Calculated properties

Formula	Space group	Case	experimental value	Method	Result
Pb₄SnSe₅	I4/mmm, #139	(100) facet, slab thickness = 6.6 Å	-	PBE	⟨d_NN⟩ 2.872 Å; slab thickness between the outermost nuclei 4.293 Å; minimum interatomic distance 2.735 Å
Nb₂AlC MAX phase	P6₃/mmc, #194	(101̄0) facet, slab thickness = 13.5 Å	-	r2SCAN	vacuum work function 4.02 eV
hexagonal close-packed sodium	-	-	volume = 37.81 Å³/atom (5 K, diffraction)	r2SCAN+D3(BJ)	average volume per atom 36.3 Å³ per atom
monoclinic hafnium oxide	-	(001) facet, slab thickness = 5.3 Å	bulk HfO2 (monoclinic, P21/c): band gap = 6.0 eV (approximate)	HSE06@PBE	computed VBM–CBM gap 6.03 eV